Calculations on titanium-site lanthanum in TiO₂-II [Pbcn, no. 60] (on 1 of 8 sublattice sites) with HSE06 yield a calculated widest DOS gap near the Fermi level EF of 2.036 eV, a calculated highest occupied to lowest unoccupied eigenvalue gap of 1.329 eV, a net spin magnetic moment per cell of 1 μB and a maximum local spin moment of 0.459 μB. Measurements on TiO2 (Pbcn) find a band gap of 3.18 eV (powder, nanostructure, valence-loss EELS and UV-VIS diffuse reflectance).

Calculations on a (001) thin film of intermetallic Ti₂Co (~10 Å thick ({100} of the parent cubic lattice), outermost Ti replaced by V) with r2SCAN yield a near-Fermi-level density of states (DOS, window half-width ≈ 0.2 eV) of 1.038 states/eV per atom, a spin polarization ratio near the Fermi energy of 52.30 % and a maximum local spin moment of 1.526 μB.

With PBEsol, we obtain for Mn₂GeS₄ [I4₁/amd, no. 141] a near-Fermi-level density of states (DOS, window half-width ≈ 0.4 eV) of 0.687 states/eV per atom, a spin polarization ratio near the Fermi energy of -40.79 % and a maximum local spin moment of 1.883 μB. In experiments on Mn2GeS4 (orthorhombic, Pnma), the ordered moment is 4.7 μB (for Mn, 4.2 K).

Calculations on the (0 0 1) surface plane of strontium rhodium arsenide (SrRhAs) [P2₁3, no. 198] (9.7 Å thin film) with mBEEF yield a near-Fermi-level density of states (DOS, window half-width ≈ 0.2 eV) of 0.472 states/eV per atom.

With r2SCAN, we obtain for the (10-10) surface of IrPtTe6 [R-3] (9.4 Å film) a near-Fermi-level density of states (DOS, window half-width ≈ 0.2 eV) of 0.458 states/eV per atom.

Calculations on copper-site manganese in stannite Cu₂CdGeTe₄ (on 1 of 8 sublattice sites) with HSE06 (remark: doubtful: it includes the strain energy of another functional's geometry) yield a ΔE_sub of 0.00 eV.

With BEEF-vdW, we obtain for the (010) surface of Cd2P3I [C2/c] (9.3 Å film) an electron affinity (EA) of 4.52 eV.

With HSE06, we obtain for a neutral silicon vacancy in Cs₂SiH₆ [Fm-3m, no. 225] (36-atom supercell) a calculated widest DOS gap near the Fermi level EF of 2.742 eV and a calculated highest occupied to lowest unoccupied eigenvalue gap of 2.742 eV.

Calculations on the (0 1 0) surface plane of ordered Zr₀.₅Ti₀.₅Si₀.₅Ge₀.₅ [Pm, no. 6] (9.2 Å thin film) with HSE06 yield a near-Fermi-level density of states (DOS, window half-width ≈ 0.2 eV) of 0.206 states/eV per atom.

With PBEsol, we obtain for neutral antisite carbon on the sulfur sublattice in LiCNS [Pnma, no. 62] (32-atom supercell) a net spin magnetic moment per cell of 2 μB and a maximum local spin moment of 0.450 μB.

Calculations on the (1 1 0) surface plane of intermetallic Ti₃TaNb [C2/m, no. 12] (12.8 Å thin film) with SevenNet-l3i5 (machine-learned potential) yield a surface energy of 1.65 J m⁻².

With PBEsol+DMFT, we obtain for the (100) surface of CrFeCo2 [I-4m2] (3.5 Å film) a highest long-lived on-site d-electron moment in the paramagnetic (PM) phase of 4.464 μB and an instantaneous d-shell moment (maximum over sites) of 4.533 μB.

With rVV10, we obtain for neutral interstitial oxygen in ordered In₀.₅Ga₀.₅S₀.₅Te₀.₅ [P-6m2, no. 187] (vs. pure elements, 32 atoms/cell) a formation enthalpy of -0.97 eV.

Calculations on NbSn₂Se₃S₃ [Cm, no. 8] with r²SCAN-L (remark: doubtful: it includes the strain energy of another functional's geometry) yield an E_f of -0.61 eV atom⁻¹.

With AM05, we obtain for platinum-site cobalt in platinum boride (Pt₂B) [P6₃/mmc, no. 194] (on 1 of 16 sublattice sites) a near-Fermi-level density of states (DOS, window half-width ≈ 0.4 eV) of 0.567 states/eV per atom, a spin polarization ratio near the Fermi energy of -14.89 % and a maximum local spin moment of 1.367 μB.

With r2SCAN, we obtain for CaRhO3 [Cmcm] an E_f of -1.96 eV atom⁻¹.

Calculations on lead-site indium (site 1 of 2) in lead tin oxide (Pb₃SnO₆) [R-3, no. 148] (In doping level: 16.7%) with rev-vdW-DF2 yield a net spin magnetic moment per cell of 0.931 μB and a maximum local spin moment of 0.092 μB.

With HSE06, we obtain for barium palladium phosphide (BaPd₂P₄) [I4/mmm, no. 139] a near-Fermi-level density of states (DOS, window half-width ≈ 0.4 eV) of 0.171 states/eV per atom.

Calculations on titanium-site antimony in zirconium titanium nitride (ZrTi₂N₄) [Cmcm, no. 63] (Sb doping level: 12.5%) with MS0 yield a near-Fermi-level density of states (DOS, window half-width ≈ 0.4 eV) of 0.071 states/eV per atom.

Calculations on the (1 1 0) surface plane of CdSbO₂Cl [P2₁/m, no. 11] (6.6 Å thin film) with r²SCAN+rVV10 yield an ionisation energy of 6.66 eV.

With PBEsol, we obtain for a neutral zinc vacancy (5-fold site) in copper zinc tungsten oxide (CuZn₂WO₆) [P1, no. 1] (30-atom supercell) a net spin magnetic moment per cell of 1 μB and a maximum local spin moment of 0.536 μB.

Calculations on aluminum-site germanium (6-fold site) in sillimanite (Al₂SiO₅) (on 1 of 8 sublattice sites) with r2SCAN (remark: doubtful) yield a net spin magnetic moment per cell of 0.500 μB and a maximum local spin moment of 0.150 μB.

Calculations on the (1 0 0) surface plane of intermetallic Pu₂Ni₂In [P4/mbm, no. 127] (10.6 Å thin film) with HSEsol (remark: not the ground state) yield a work function φ of 3.02 eV.

Calculations on neutral interstitial lithium in Ba₃InSe₄Cl [I4/mcm, no. 140] (vs. pure elements, 36 atoms/cell) with PBEsol yield a formation enthalpy of 0.42 eV.

Calculations on iron-site nickel in intermetallic HfCrFeAl [F-43m, no. 216] (on 1 of 8 sublattice sites) with SevenNet-0+D3(BJ) (machine-learned potential) yield a ΔE_sub of -0.24 eV.

With PBEsol, we obtain for Cr2CoIrC [C2/m] a ρ_calc of 11.69 g cm⁻³, a mean nearest-neighbour distance of 2.164 Å, a lattice parameter a of 17.08 Å, a lattice constant b of 2.677 Å, a cell length c of 4.576 Å and a ∠(a, c) of the conventional cell of 94.58 °.

With HSE06, we obtain for Ge3Si [R-3] a near-Fermi-level density of states (DOS, window half-width ≈ 0.4 eV) of 0.131 states/eV per atom.

Calculations on the (10-10) surface plane of intermetallic BaMgAu [P-62m, no. 189] (14.0 Å thin film) with HSE06 yield a near-Fermi-level density of states (DOS, window half-width ≈ 0.2 eV) of 0.642 states/eV per atom.

Calculations on RbKGeF₆ [P3m1, no. 156] with SevenNet-0 (machine-learned potential) yield a transverse sound velocity vt of the polycrystalline aggregate of 1.509 km s⁻¹ and a Debye characteristic temperature from elastic data of 198.2 K.

Calculations on a (110) film of RbScO2 (about 10 Å thick (on the ordered crystal's own axes), with Na for the outermost Rb) with PBEsol yield a calculated minimum direct band gap of 2.978 eV.

Calculations on the (11-20) surface plane of ordered Cd₀.₆Hg₀.₄Se [R3m, no. 160] (6.5 Å thin film) with PET-OMat-S (machine-learned potential) yield a surface energy of 0.23 J m⁻².

With r2SCAN, we obtain for neutral antisite silver on the gold sublattice (next to 6 Ag, 4 Au and 2 Ge) in gold silver germanide (Au₆Ag₅Ge) [Immm, no. 71] (36-atom supercell) a near-Fermi-level density of states (DOS, window half-width ≈ 0.4 eV) of 0.290 states/eV per atom.